First-principles data

trigonal HfSi2C3 in P3m1, #156 (under 6 GPa pressure) was studied in MACE-MPA-0 (machine-learned potential), where its atomic volume equals 11.9 Å³ per atom. Within DFT (PBEsol), monoclinic SnGe6S2Se5 in C2/m, #12 is found to have an atomic volume of 21.5 Å³ per atom. Within OFR2, Y3Tl in Pm-3m (+1.5% biaxial strain in the (111) plane) is found to have an atomic volume of 28.3 Å³ per atom. rhombohedral In3Te4 in R-3m, #166 was studied in rVV10, where its atomic volume equals 32.4 Å³ per atom. tetragonal copper niobium selenide in I-42m, #121 was studied in r2SCAN meta-GGA, where its atomic volume equals 21.8 Å³ per atom. orthorhombic C8H6Br2N2 in Pca21, #29 was studied in PET-MAD-S 1.6+D3(BJ) (machine-learned potential), where its atomic volume equals 11.9 Å³ per atom. Within r2SCAN meta-GGA, tetragonal CsFe2P2 in I4/mmm, #139 is found to have an atomic volume of 20.4 Å³ per atom. tetragonal Zr2FeIr2CoAl2 in P-4m2, #115 (uniaxially strained by +1.5% along [001]) was studied in PET-OMat-S (machine-learned potential), where its atomic volume equals 15.2 Å³ per atom. orthorhombic GaSCl in Amm2, #38 (under biaxial strain of -0.75% in the (001) plane) was studied in DFT-LDA (remark: doubtful: it relaxed to a cell whose proportions differ from the given one's by over 8%), where its atomic volume equals 22.9 Å³ per atom. rhombohedral MgHg3S2Se2 in R-3m, #166 was studied in SevenNet-l3i5 (machine-learned potential), where its atomic volume equals 22.2 Å³ per atom. Within DFT (PBEsol), monoclinic Ag2HgSiSe2Te2 in Pm, #6 (uniaxially strained by -3.6% along [001]) is found to have an atomic volume of 27.3 Å³ per atom. Within CHGNet 0.3.0 (machine-learned potential), orthorhombic manganese metagermanate in Cmcm, #63 (remark: not the ground state) is found to have an atomic volume of 10.1 Å³ per atom. As measured, MnGeO3 (Pbca) has a volume of 12.20 Å³/atom (diffraction). orthorhombic Os3O6Br5Cl in Fmm2, #42 (uniaxially strained by +1% along [100]) was studied in rev-vdW-DF2, where its atomic volume equals 20.7 Å³ per atom. tetragonal silver thiophosphate in I-42m, #121 was studied in PET-MAD-S 1.6 (machine-learned potential), where its atomic volume equals 21.8 Å³ per atom. Experimentally, Ag3PS4 (Pmn21) has a volume of 21.32 Å³/atom (diffraction). cubic Gd4NiIn6Ga6 in Im-3m, #229 was studied in PBE+U, where its atomic volume equals 21.9 Å³ per atom. Within DFT (PBEsol), TaNb2Ni2Al7 in Cm is found to have an atomic volume of 14.9 Å³ per atom. W2FeB2 in P4/mbm was studied in OFR2, where its atomic volume equals 10.4 Å³ per atom. rhombohedral Be2Zn5S7 in R3m, #160 (under biaxial strain of +2% in the (0001) plane) was studied in PBEsol+D4, where its atomic volume equals 18.0 Å³ per atom. Within SevenNet-l3i5 (machine-learned potential), orthorhombic Y4RhTe3 in Cmmm, #65 is found to have an atomic volume of 29.2 Å³ per atom. monoclinic benzene (C6H6) was studied in r2SCAN+D3(BJ) (remark: doubtful: two programs disagree under rVV10), where its atomic volume equals 9.2 Å³ per atom. Experimentally, it has a volume of 8.58 Å³/atom (296 K, diffraction). Within PET-OMAD-S (machine-learned potential), orthorhombic In4GaScN6 in Pmm2, #25 is found to have an atomic volume of 14.5 Å³ per atom. Within r2SCAN50, cubic Cs2InCrBr6 in Fm-3m, #225 (remark: not the ground state) is found to have an atomic volume of 35.2 Å³ per atom. Within DFT (PBEsol), SnHg4SeTe4 in I4/mmm is found to have an atomic volume of 26.9 Å³ per atom. tetragonal Zr8Fe2InGa5 in I4/mmm, #139 was studied in DFT (PBEsol), where its atomic volume equals 17.9 Å³ per atom.